Computed values

| crystal | space group | case | experiment | functional | calculated direct band gap [eV] |
|---|---|---|---|---|---|
| trigonal ordered CuIn₀.₅Ga₀.₅O₂ | P3̄m1, no. 164 | ε_biax = +2.4% in the (0001) plane, all other strains zero | - | PBE+U | 1.213 |
| tetragonal HfO₂ | - | under uniaxial strain of -0.8% in the [100] direction | unstrained HfO2 (phase not stated): smallest direct gap 5.9 eV | B3LYP | 6.690 |
| ordered SnSe₁.₅S₀.₅ | - | sheet | - | PW91 | 0.817 |
| cubic barium aluminum tantalum oxide Ba₂AlTaO₆ | Fm3̄m, no. 225 | - | - | r2SCAN | 4.084 |
| Ge3Si7 | Cm | -2.4% uniaxial strain along [010] | - | HSE06@PBE | 1.116 |
| dolomite-type Mg₀.₅Cd₀.₅CO₃ | - | -0.5% (0001) biaxial strain | - | PBE | 4.387 |
| MgS2 | R-3m | started as R-3m | - | PBE | 1.074 |
| trigonal ordered AlTe₀.₂₅Se₀.₅S₀.₂₅ | P3, no. 143 | - | - | HSE06@PBE | 1.845 |
| orthorhombic ordered Ba₀.₅Sr₀.₅FCl | Imma, no. 74 | +1.5% uniaxial deformation along [001], cell otherwise fixed | - | HSE06@PBE | 7.103 |
| rhombohedral AgSbTe₂ | R3m, no. 160 | - | - | PBE | 0.655 |
| hexagonal SiO₂ | P6₄22, no. 181 | -1.6% (0001) biaxial strain | unstrained SiO2 (P42/mnm): optical gap 8.75 eV (single crystal, 290 K, optical absorption threshold) | PBE+D3 | 5.775 |
| rock-salt RbBr | - | - | band gap 7.7 eV (single crystal) | GW (G0W0@LDA) | 6.681 |
| Cs2TlBiF6 | Fm-3m | - | - | LDA | 2.288 |
| monoclinic SnSi₂O₆ | C2, no. 5 | under 1.5 GPa | - | HSE06@PBE | 5.547 |
| monoclinic Al₂B₃N₃P₂ | Cm, no. 8 | under 10 GPa | - | LAK | 2.049 |
| TlAsF6 | R-3 | - | - | PBEsol | 4.542 |